DFT results

At the TPSS level, orthorhombic Pb2Cu3Ag3 in Pmm2, No. 25 (remark: doubtful: it includes the strain energy of another functional's geometry) shows a formation energy per atom of 0.20 eV per atom.

In the lab, unstrained SiC (F-43m) shows a volume of 10.35 Å³/atom (diffraction). At the PET-OMAD-S (machine-learned potential) level, 3C-silicon carbide in F-43m, No. 216 (-1.5% biaxial strain in the (111) plane) shows a cell volume per atom of 10.1 Å^3/atom.

In the lab, unstrained Fe0.5Co0.5 (B2, Pm-3m) shows an ordered moment of 3 μB (for Fe, ordered alloy, approximate value, polarised neutron diffraction). According to RPBE, cubic FeCo in Pm-3m, No. 221 (+3% uniaxial strain along [111], other dimensions held) has a DOS near E_F (about ±0.2 eV) of 0.628 states/eV per atom, a near-E_F spin polarization of -53.49 % and a maximum atom-resolved spin moment of 2.917 μ_B.

According to DFT (PBE), tetragonal CuRbTe in P4/nmm, No. 129 (+1% biaxial strain in the (001) plane) has a strain energy of 0.702 meV per atom and a ⟨σ_∥⟩ (tension positive) of 0.401 GPa.

According to DFT-LDA, cubic Ir4InCuO8 in F-43m, No. 216 (+2.4% uniaxial strain along [110]) has a DOS near E_F (about ±0.4 eV) of 0.345 states/eV per atom.

At the r2SCAN meta-GGA level, antifluorite potassium hexachloroplatinate in Fm-3m, No. 225 shows a computed electronic band gap of 2.02 eV.

According to rev-vdW-DF2, W4SeTe7 in P3m1 (-1% biaxial strain in the (0001) plane) has a strain perpendicular to the (0001) plane of 0.486 %.

As measured, CoSb2 (P21/c) has a formation enthalpy of -0.187 eV/atom (298 K). According to DFT (PBE), cubic cobalt diantimonide in Pa-3, No. 205 has a formation energy per atom of -0.02 eV per atom.